Calculated properties

Compound  Symmetry  Case  experiment  Theory  Result
Sn$_{3}$SiO$_{8}$  R$\bar{3}$  +1% (0001) biaxial strain  -  optB88-vdW  reciprocal of the direction-averaged inverse hole effective mass 2.308 m_0; ΔE vs. the undeformed cell 3.093 meV per atom; average in-plane stress (σ$_{xx}$ + σ$_{yy}$)/2 (tensile > 0) 4.469 GPa
SiSn  P$\bar{3}$m1  -  -  GGA-PBE  calculated energy gap 0.00 eV
YAl2InN4  Cmmm  -  -  GGA-PBEsol  calculated energy gap 0.75 eV
antarcticite (CaH$_{12}$O$_{6}$Cl$_{2}$)  -  -  -  HSE06  calculated smallest direct gap 6.679 eV
SnO$_{2}$  Pbca  -  SnO2 (P42/mnm): volume = 11.92 Å³/atom (diffraction)  r²SCAN  volume 12.6 Å3/atom
IrNiCu$_{2}$  Cm  -  -  SevenNet-0 (machine-learned potential)  lowest zone-center optical phonon frequency (negative if imaginary) 93.62 cm-1
GaAlO$_{3}$  Cm  under uniaxial strain of +1.5% in the [001] direction  GaAlO3 (alloy, R-3c): band gap = 6.45 eV (film, XPS energy-loss onset)  rev-vdW-DF2  calculated energy gap 3.05 eV
Y$_{2}$FeO$_{4}$  Pbca  -  -  PBE+U  a-axis length 5.559 Å; lattice constant b 5.827 Å; cell parameter along the c axis 11.46 Å
Ba$_{3}$ZrSn$_{2}$O$_{9}$  P$\bar{3}$m1  -  -  HSE06  calculated smallest direct gap 4.861 eV
Ga$_{5}$AlN$_{6}$  R3  -  -  MACE-MPA-0 (machine-learned potential)  volume 11.5 Å3/atom
rhombohedral ordered InTe₀.₁₂₅S₀.₁₂₅Se₀.₇₅  R3m, rhombohedral  -  -  PET-OMat-S+D3(BJ) (machine-learned potential)  K$_{0}$ 27 GPa
thortveitite-type Cd$_{2}$As$_{2}$O$_{7}$  -  +0.75% (001) biaxial strain  -  LDA  CBM effective mass 0.27 m_0